DFT results

GaSb3Se6 (P21/m)
functional: HSE06
theoretical smallest valence-to-conduction band separation at the same k-point: 0.70 eV

Cu2Al2TeS3 (C2)
functional: HSE06
theoretical smallest valence-to-conduction band separation at the same k-point: 2.44 eV
theoretical band gap including spin-orbit coupling: 2.40 eV
mass per unit volume: 4.06 g/cc
formation energy ΔE_cp relative to the most competing phases: 43 meV per atom

bixbyite Sc2O3
functional: HSE06
theoretical smallest valence-to-conduction band separation at the same k-point: 5.70 eV
experimental value: band gap 6.3 eV (bixbyite)

Pb2YSbO6 (C2/c)
functional: HSE06
theoretical smallest valence-to-conduction band separation at the same k-point: 4.03 eV
theoretical band gap including spin-orbit coupling: 3.76 eV
mass per unit volume: 8.28 g/cc
formation energy ΔE_cp relative to the most competing phases: 27 meV per atom

Bi2MgO6 (P42/mnm)
functional: HSE06
theoretical smallest valence-to-conduction band separation at the same k-point: 1.04 eV
theoretical band gap including spin-orbit coupling: 1.09 eV
experimental value: band gap 1.8 eV (approximate, n-type conducting), band gap 1.66 eV (trirutile, powder, UV-Vis diffuse reflectance)

Lu2O3 (Ia-3)
functional: HSE06
theoretical smallest valence-to-conduction band separation at the same k-point: 5.36 eV
experimental value: band gap 5.5 eV

Cu2B2SeS3 (C2)
functional: HSE06
theoretical smallest valence-to-conduction band separation at the same k-point: 2.54 eV
theoretical band gap including spin-orbit coupling: 2.54 eV

BaBeSiO4 (Cm)
functional: HSE06
theoretical smallest valence-to-conduction band separation at the same k-point: 6.38 eV